Calculated properties

## WRhNi2 in I4/mmm, tetragonal
DFT-PBEsol results
remark: without LO-TO splitting
highest optical phonon frequency at Γ: 246 cm^-1

## mercuric telluride (HgTe) in P63/mmc, hexagonal
DFT (LDA) results
N(E) within ~0.2 eV of E_F: 0.511 states/eV per atom

## ordered Sn0.5Ge0.5Se0.25Te0.75 in Pm, monoclinic, +1.6% uniaxial strain along [010]
r²SCAN0 results
theoretical E_g: 1.48 eV

## 8H-SiC in P63mc, -1.6% biaxial strain in the (11-20) plane
DFT (LDA) results
average volume per atom: 10.0 Å3/atom
measured: unstrained SiC (8-layer polytype, P63mc): volume = 10.34 Å³/atom (diffraction)

## manganese disulfide (MnS2) in P63mc, hexagonal, -1.2% biaxial strain in the (0001) plane
optPBE-vdW results
average volume per atom: 18.6 Å3/atom
measured: unstrained MnS2 (Pa-3): volume = 18.76 Å³/atom (diffraction)

## Ag2GeSSe2 in Cmc21, orthorhombic
PET-OMAD-S (machine-learned potential) results
bulk modulus B_0: 50 GPa

## Nb2CoIr in Pmn21, orthorhombic, -4.5% biaxial strain in the (010) plane
PET-MAD-S 1.6 (machine-learned potential) results
remark: doubtful: it relaxed to a cell whose proportions differ from the given one's by over 8%
energy difference ΔE with respect to the unstrained lattice: 25.62 meV per atom
average in-plane normal stress (+ tensile, − compressive): -7.000 GPa

## CrPd5Te in P4/mmm, tetragonal, at 16 GPa
MACE-MPA-0 (machine-learned potential) results
average volume per atom: 15.6 Å3/atom

## Zn2SnTe3 in P-3m1, trigonal
DFT-r2SCAN results
bulk modulus B_0: 55 GPa

## AlSi4Mo5 in P4/mmm, tetragonal
PET-OMAD-S (machine-learned potential) results
remark: without LO-TO splitting
highest optical phonon frequency at Γ: 325 cm^-1

## chalcopyrite silver aluminium selenide, +0.5% uniaxial strain along [001]
HSE03 results
theoretical minimum direct energy gap: 2.119 eV
median optical transition energy: 6.263 eV
measured: unstrained AgAlSe2 (chalcopyrite, I-42d): band gap = 2.55 eV

## RuPt2CoGe2 in P-6m2, hexagonal
MACE-MPA-0 (machine-learned potential) results
remark: without LO-TO splitting
highest optical phonon frequency at Γ: 215 cm^-1

## BAlN2 in Pca21, -1.5% biaxial strain in the (001) plane
DFT-r2SCAN results
average volume per atom: 7.7 Å3/atom

## WNbS4 in P-6m2
rev-vdW-DF2 results
crystal density: 6.033 g cm⁻³
⟨d_NN⟩: 2.445 Å
cell parameter a: 3.244 Å
c: 12.23 Å
⟨d_NN⟩ (Nb site, 6-fold coordination): 2.459 Å

## Y6Rh2Al5SnGe4 in Amm2, orthorhombic
DFT-PBEsol results
N(E) within ~0.4 eV of E_F: 0.367 states/eV per atom

## Ag2Te3 in Fdd2, orthorhombic, +5.4% shear strain between [001] and [100]
DFT-r2SCAN results
energy difference ΔE with respect to the unstrained lattice: 5.090 meV per atom
shear stress component: 0.953 GPa

## SrAuSn2 in Cmcm, orthorhombic, +2% uniaxial strain along [100], other dimensions held
vdW-DF-cx results
N(E) within ~0.2 eV of E_F: 0.357 states/eV per atom

## Cu3Au-type PtCu3, -1.5% uniaxial strain along [110]
MEAM (force field) results
energy difference ΔE with respect to the unstrained lattice: 1.328 meV per atom
axial stress under uniaxial loading (tensile positive): -2.305 GPa

## ordered Mg0.4Zn0.6S0.8Se0.2 in I-4m2, tetragonal
DFT-PBEsol results
cell parameter a: 3.894 Å
c: 27.84 Å
crystal density: 3.554 g cm⁻³
⟨d_NN⟩: 2.377 Å

## D019 V3Sn in P63/mmc
DFT-HSE06 results
theoretical E_g: 0.00 eV
measured: V3Sn (A15, Pm-3n): band gap = 0 eV (a metal, no gap)

## manganese(II) selenide (MnSe) in P63/mmc, hexagonal
PBEsol+SOC results
remark: not the ground state
theoretical E_g: 0.00 eV
measured: MnSe (NaCl type, Fm-3m): band gap = 2.5 eV

## LiAlO2 in I-42d, I-4 order
DFT-PBEsol results
configurational energy (I-42d ordering taken as zero): 0.000 meV per atom

## Cu2Co2TeO6 in C2/m, monoclinic
DFT-PBEsol results
magnetic moment: 0.51 Bohr magnetons per atom

## Rb2VF4 in I4/mmm, tetragonal, spins 120° spiral
DFT-PBEsol results
⟨d_NN⟩: 2.274 Å

## CdSnGeO5 in C2/c, monoclinic
DFT-PBEsol results
theoretical minimum direct energy gap: 1.635 eV

## Mg3Lu4Al in P4/mmm, on the lattice of Mg3Sc4Al
DFT-r2SCAN results
elastic constant C33: 93.73 GPa
elastic constant C44: 78.78 GPa
Poisson's ratio from the Hill-averaged bulk and shear moduli: 0.261
polycrystalline longitudinal sound velocity: 4.161 km s⁻¹
polycrystalline shear wave velocity: 2.367 km s⁻¹
Debye temperature (elastic): 278.8 K

## Pb2TiO4 in I4/mmm, tetragonal, at 3 GPa
RS-DDH results
theoretical minimum direct energy gap: 2.470 eV

## ordered SrMgZn0.5Hg1.5Si2 in Cm, monoclinic, Cm order with 50% unlike pairs
DFT-PBEsol results
relative energy vs. the Cm ordering with 39% heteroatomic pairs: 1.876 meV per atom

## Ca2BiTaO6 in Fm-3m
DFT-PBEsol results
formation energy from the elements: -2.31 eV per atom

## NiCO3 in R-3c, +1% uniaxial strain along [1-100]
MACE-MPA-0 (machine-learned potential) results
remark: not the ground state
average volume per atom: 9.2 Å3/atom
measured: unstrained NiCO3 (R-3c): volume = 9.05 Å³/atom (diffraction)

## K2Mg2SbBi in P4mm, tetragonal
DFT-HSE06 results
theoretical E_g: 1.45 eV

## Li4H16Sb3PC4O12 in P1, triclinic
optPBE-vdW results
theoretical minimum direct energy gap: 3.394 eV